## Pb2SnHf3O9 in P-3m1
DFT-PBEsol results
volume per atom: 14.0 Å³ per atom

## ordered Sn0.5Ge0.5 in Imm2
GFN1-xTB (tight binding) results
volume per atom: 28.5 Å³ per atom

## SrMgF4 in P4/mmm
DFT-PBE results
volume per atom: 13.5 Å³ per atom
expt.: SrMgF4 (P21): volume = 13.31 Å³/atom (298 K, diffraction)

## Pb2SnTiO6 in P4/mmm
DFT-PBE results
volume per atom: 13.4 Å³ per atom

## TiSi in Cmmm
DFT-PBEsol results
volume per atom: 14.2 Å³ per atom

## Co2NiCu in R3m, +2.4% biaxial strain in the (10-10) plane
MACE-MPA-0 (machine-learned potential) results
volume per atom: 11.5 Å³ per atom

## PtPdGeSi in P21/m
DFT-PBE results
volume per atom: 16.0 Å³ per atom

## Sr2TiSnO6 in I4/m, under uniaxial strain of +3% in the [001] direction
SevenNet-l3i5 (machine-learned potential) results
volume per atom: 13.1 Å³ per atom

## Mn3Ga in Pm-3n
DFT-PBE results
remark: not the ground state
volume per atom: 11.5 Å³ per atom

## Sc3Y2N5 in I4/mmm
DFT-PBEsol results
volume per atom: 12.5 Å³ per atom

## ordered Zr0.5Ti0.5N in P4/mmm, (110) plane strained biaxially by +0.5%
DFT-PBEsol results
volume per atom: 10.8 Å³ per atom

## Mg2ZnSSe2 in I-4m2
DFT-PBE results
volume per atom: 24.5 Å³ per atom